Computed values

At the GW (G0W0 from LDA) level, Ga2AlN3 [P3m1] (+3% biaxial strain in the (0001) plane, other dimensions held) shows a computed band gap of 3.1 eV. In experiments on Ga2AlN3 (alloy, P63mc), the band gap is 4.09 eV (film, photoluminescence peak).